Computed values

| Formula | Space group | measured | Theory | Remark | Result |
|---|---|---|---|---|---|
| hexagonal MgMn3O4 | #186 | - | r2SCAN+U | - | formation energy -2.20 eV/atom |
| tetragonal LiTmTa5 | #99 | - | r²SCAN | 4f moments left out | magnetic moment 0.00 μB/atom |
| orthorhombic Ba2Sr3(BO3)3Br | #20 | - | r²SCAN | - | density 4.60 g/cm³; energy above competing phases 14 meV/atom; cohesive energy 6.08 eV/atom |
| rhombohedral ScAlCO | #166 | - | r²SCAN | - | magnetic moment 0.00 μB/atom |
| Al2ZrO5 | Pbam | - | HSE | - | theoretical band gap 4.72 eV |
| orthorhombic MoMn | #67 | - | r²SCAN | - | magnetic moment 0.00 μB/atom |
| tetragonal LiBaSr2Sc2GaAs2O5 | #119 | - | r²SCAN | - | bulk modulus 86 GPa |
| Ta2Ni7Se | P4/nmm | - | r2SCAN+rVV10 | - | volume 13.0 Å³/atom |
| KAlH4 | Pnma | volume 16.02 Å³/atom (diffraction) | r²SCAN | - | volume 15.2 Å³/atom |
| triclinic Li2V3O5 | #2 | - | r2SCAN+U | - | volume 9.0 Å³/atom |
| hexagonal Cr6SbSe5(11-20) slab | #189 | - | r2SCAN+rVV10 | - | surface energy 0.79 J/m2 |
| beta-quartz-type AlPO4 | - | - | a fit to the RPA's screening (on r2SCAN's bands) | - | inverse range of the screening 1.35 Å⁻¹ |
| cubic Ti4Ni3Sn4 | #215 | - | r²SCAN | - | formation energy -0.43 eV/atom |
| orthorhombic FeGeSi | #64 | - | r²SCAN | - | volume 13.2 Å³/atom |
| trigonal Ni2HfZrS6 | #149 | - | r2SCAN+rVV10 | - | density 5.17 g/cm³; energy above competing phases 81 meV/atom; cohesive energy 5.30 eV/atom |
| triclinic CuAl2SbO6 | #2 | - | r2SCAN+rVV10 | - | theoretical band gap 0.75 eV |
| monoclinic SrTiNb2N5 | #14 | - | r²SCAN | - | volume 13.2 Å³/atom |
| TiWS4 | Cm | - | r2SCAN+rVV10 | - | density 5.40 g/cm³; energy above competing phases 54 meV/atom; cohesive energy 5.43 eV/atom; states at Fermi level 0.10 per eV per atom |
| tetragonal Fe11CuAl22 | #123 | - | r²SCAN | - | magnetic moment 0.00 μB/atom |
| orthorhombic GeMoSe5 | #71 | - | r2SCAN+rVV10 | - | magnetic moment 0.00 μB/atom |
| L21 Co2VAl | - | - | r²SCAN | - | shear modulus 122 GPa; Young's modulus 306 GPa |
| monoclinic LuScCr4Si4 | #11 | - | r²SCAN | - | density 5.88 g/cm³; energy above competing phases 96 meV/atom; cohesive energy 4.50 eV/atom; states at Fermi level 0.36 per eV per atom |
| orthorhombic CoI2O8 | #40 | - | r2SCAN+U | - | bulk modulus 59 GPa |
| La3Pt2Au4 | P-62m | - | r²SCAN | - | formation energy -1.01 eV/atom |